Calculated properties

Crystal & Space group & Case & Functional & Remark & Result & measured \\
\hline
MnFe2Al3 & Cmmm & - & HSE06 & doubtful & atomic volume 16.9 Å^3/atom & - \\
YZn2Si2 & C2/m & on the lattice of YAl2Si2 & HSE03 & - & density of states within about 0.2 eV of the Fermi energy 0.255 states/eV per atom & - \\
Ba1 In4 O8 Sr1 & Pm & - & MACE-MPA-0 (machine-learned potential) & - & bulk elastic modulus 93 GPa & - \\
open-framework Si (Si24) & Cmcm & +1.6% uniaxial strain along [010] & GFN1-xTB (tight binding) & - & atomic volume 23.9 Å^3/atom & unstrained Si (Fd-3m): volume 20.02 Å³/atom (298 K, diffraction) \\
Ca1 Co1 Fe1 P1 Si1 & Imm2 & - & PBEsol+DMFT & - & maximum long-time d-shell magnetic moment in the paramagnetic phase 0.155 μB; largest equal-time local magnetic moment of any d shell 1.672 μB; quasiparticle mass enhancement 1.264 & - \\
As2 Au1 K5 & R$\bar{3}$m & - & PBEsol & doubtful & ⟨ε$_{∞}$⟩ 6.642; long-wavelength refractive index n$_{∞}$ averaged over polarisation directions 2.577 & - \\
S2 Ti1 & P4$_{2}$/mnm & under 2 GPa pressure & r²SCAN & without LO-TO splitting & highest-frequency Γ mode without LO–TO splitting 416 1/cm & - \\
CaPb2TeO6 & C2/m & - & HSE06 & - & density 7.874 g/cm^3; mean nearest-neighbour distance 2.083 Å; a-axis lattice constant 9.956 Å; cell parameter along the b axis 5.799 Å; unit cell dimension c 5.992 Å; angle β between the conventional lattice vectors a and c 124.2 deg & CaPb2TeO6 (monoclinic): density 7.888 g/cm³ (X-ray density) \\
Au1 Cu1 Sc1 & P4/mmm & - & PET-MAD-S 1.6 (machine-learned potential) & - & atomic volume 16.8 Å^3/atom & - \\
Mg1 N1 Zr2 & R$\bar{3}$m & - & r²SCAN & - & ab-plane ρ × λ 14.46 10⁻¹⁶ Ω m²; (ρλ)_c 18.15 10⁻¹⁶ Ω m² & - \\
Al3 Cu1 Ti2 & R$\bar{3}$m & (11$\bar{2}$0) plane strained biaxially by +2.25% & PBEsol & - & density of states within about 0.2 eV of the Fermi energy 0.938 states/eV per atom; spin polarization near the Fermi level -7.37 %; largest local magnetic moment (spin contribution) 0.208 μB; total energy per atom referenced to zero strain 13.32 meV/atom; mean in-plane stress (negative in compression) 6.144 GPa & - \\
Co1 La1 Si3 & I4mm & - & r²SCAN & - & (ρλ)_c 19.17 10⁻¹⁶ Ω m² & - \\
I3 K2 Na1 & I4/mmm & - & r²SCAN & - & low-frequency dielectric constant 9.8 & - \\
TaNbN2 & Fmmm & - & PET-OMAD-S (machine-learned potential) & - & bulk elastic modulus 278 GPa & - \\
Cs2TlCl3 & Immm & +1.5% biaxial strain in the (001) plane & SCAN+rVV10 & - & atomic volume 38.6 Å^3/atom & - \\
Ag2 Hg1 S2 Se2 Sn1 & Fmm2 & (001) plane strained biaxially by +2.4% & HSE06 & - & calculated band gap E$_{g}$ 0.61 eV & - \\
Al2 As4 B1 Ga1 & P3m1 & - & HSE06 & - & atomic volume 20.6 Å^3/atom & - \\
Cu1 In1 Mg1 & F$\bar{4}$3m & - & LDA & - & lowest Γ-point phonon frequency excluding acoustic modes (imaginary reported as negative) 159.8 1/cm & - \\
Na2AgAuS2 & P-6m2 & - & MACE-MPA-0 (machine-learned potential) & doubtful: the cell is unstable against strain in DFT & elastic stiffness c44 8.60 GPa; ν (Hill average) 0.433 & - \\
Bi1 Ca2 Mg1 N1 & P4/mmm & - & PBEsol & - & bulk elastic modulus 64 GPa & - \\
Cd1 Cl6 Cs1 Tl1 & P312 & (0001) plane strained biaxially by -1.5% & r²SCAN & - & lowest Γ-point phonon frequency excluding acoustic modes (imaginary reported as negative) 43.60 1/cm; ⟨ε$_{∞}$⟩ 2.764; long-wavelength refractive index n$_{∞}$ averaged over polarisation directions 1.663 & - \\
HgTe & P42/mnm & - & r²SCAN & - & formation energy -0.15 eV per atom & HgTe (F-43m): formation enthalpy -7.6 kcal/mol (298 K) \\
Nb1 Ru6 Si4 W1 & I4/mmm & - & PET-OMat-S (machine-learned potential) & - & atomic volume 13.5 Å^3/atom & - \\
As1 Ba1 Lu1 O6 Sr1 & F$\bar{4}$3m & - & PBEsol & - & ⟨ε$_{∞}$⟩ 4.428; long-wavelength refractive index n$_{∞}$ averaged over polarisation directions 2.104; extraordinary minus ordinary refractive index 0.000 & - \\